At the BEEF-vdW level, Cd3Pb2Se4Te (R3m) shows a computed minimum direct band gap of 0.287 eV.

At the BEEF-vdW level, B2 lead telluride (at 1.5 GPa) shows a N(E) within ~0.2 eV of EF of 0.610 states/eV per atom and an avg. Fermi velocity vF of 5.742 10⁵ m/s.

According to PET-MAD-S 1.6 (machine-learned potential), MgSn2Bi2 (R-3m) has a volume of 30.1 Å3/atom.

According to PBEsol, ZrHf2Al4 (I4/mmm) (on the lattice of ZrTa2Al4) has a reflectance at 589 nm of 50.24 %, a n(589 nm) of 3.363, an optical extinction coefficient at a wavelength of 589 nm of 2.829, a n(193 nm) of 1.569 and an optical extinction coefficient at a wavelength of 193 nm of 2.542.

At the LDA level, orthorhombic cadmium diphosphide (at 2 GPa) shows a computed minimum direct band gap of 1.664 eV. Experiment gives CdP2 (P43212) at ambient pressure a band gap of 2.06 eV (single crystal, 300 K).

According to PBEsol, Be2ZnCd5S8 (C2) has a mh* (harmonic average over directions) of 0.430 m0.

According to TM, Zn2Si (Fm-3m) has a N(E) within ~0.2 eV of EF of 0.213 states/eV per atom and an avg. Fermi velocity vF of 9.549 10⁵ m/s.

According to PET-OMAD-S (machine-learned potential), In5SbAlN7 (R3m) has a volume of 12.3 Å3/atom.

According to PET-OMAD-S (machine-learned potential), Re2AlGaSi2 (I-4m2) has a vt (polycrystal) of 3.670 km s⁻¹ and a Debye temperature (elastic) of 507.3 K.

According to PET-OMat-S (machine-learned potential), Cu7Ge (Fm-3m) has a compression modulus of 124 GPa.

At the MACE-MPA-0 (machine-learned potential) level, Ti3Si3CN5 (P3m1) shows a volume of 10.4 Å3/atom.

At the HSE06 level, Cs5CuO2Te (P4/mmm) shows a computed band-gap energy of 1.93 eV.

According to GFN1-xTB (tight binding), W (Im-3m) (-1% uniaxial strain along [110]) has an E_strained − E_unstrained of 1.877 meV atom⁻¹ and a uniaxial stress (tension positive) of -3.692 GPa.

According to optPBE-vdW, CoAg2Sn4 (C2/m) has a volume of 22.1 Å3/atom.

At the HSE06 level, ruthenium (+1.6% biaxial strain in the (0001) plane) shows a computed band-gap energy of 0.00 eV. When unstrained Ru (P63/mmc) is measured, the band gap is 0 eV (a metal, no gap).

According to PET-OMat-S (machine-learned potential), L10 NiPd (P4/mmm) has a lowest Γ-point phonon frequency excluding acoustic modes (imaginary reported as negative) of 180.5 cm⁻¹.

At the MS-B86bl level, SrSe (Pm-3m) (on the lattice of BaSe) shows a mh* (harmonic average over directions) of 0.443 m0.

According to PBEsol, Ba2HfO4 (I4/mmm) (-0.5% biaxial strain in the (110) plane) (remark: without LO-TO splitting) has a highest optical phonon frequency at Γ of 553 cm⁻¹.

According to r2SCAN+D3(BJ)-ATM, W3VS6Se2 (P3m1) (at 1 GPa) has a computed band-gap energy of 0.00 eV.

At the r2SCAN level, V3Ag2 (I4/mmm) shows a volume of 14.9 Å3/atom.

At the HSE06+D3(BJ) level, alpha-nitrogen (Pa-3) (-3.6% uniaxial strain along [110], other dimensions held) shows a computed minimum direct band gap of 9.333 eV. In experiments on N2 (Pa-3), the optical gap is 8.5 eV (film, 6 K, VUV absorption).

According to HSE06, Cu2MnSbS4 (Fmm2) (spins up-up-down) has a computed band-gap energy of 0.00 eV.

According to r2SCAN, beta-quartz silica has a lowest Γ-point phonon frequency excluding acoustic modes (imaginary reported as negative) of -73.78 cm⁻¹, a direction-averaged optical dielectric constant of 2.274, a direction-averaged n(0) of 1.508 and an optical birefringence (extraordinary minus ordinary) of 0.006. In the lab, SiO2 (P6222) shows a refractive index of 1.54 (high (β) quartz, at 589 nm, average over directions, high-temperature form) and a size of the birefringence of 0.0076 (high quartz (α-quartz in the source's naming), high-temperature phase, stable above 575 C). In the lab, SiO2 (amorphous) shows an electronic permittivity of 2.13 (293 K, square of refractive index).

According to SOGGA, oxygen (P42/mnm) (at 8 GPa) has a maximum local spin moment of 0.800 μ_B.

At the MS2 level, In8Al2P8BiSb (Pm) (remark: doubtful: it includes the strain energy of another functional's geometry) shows a formation enthalpy of -0.19 eV/atom.

According to LDA, Sc2MnCuGe4 (Amm2) has a magnetic moment per atom of 0.10 μB/atom.

According to LDA, C16H20S2 (P-1) (remark: doubtful: it includes the strain energy of another functional's geometry) has a formation enthalpy of -0.11 eV/atom.

At the r2SCAN level, Co2Ag2CuIr (C2/m) shows a volume of 14.1 Å3/atom.

According to mBEEF, AuAg2In4 (C2/m) has a N(E) within ~0.2 eV of EF of 0.370 states/eV per atom.

According to LDA, MnCo2B4 (Immm) (spins 90° spiral) has a magnetic moment per atom of 0.00 μB/atom.

According to TPSS, VMo2 (I4/mmm) (remark: doubtful: it includes the strain energy of another functional's geometry) has a formation enthalpy of -0.12 eV/atom.

According to HSE06+D3, Rn (Fm-3m) has a compression modulus of 2 GPa.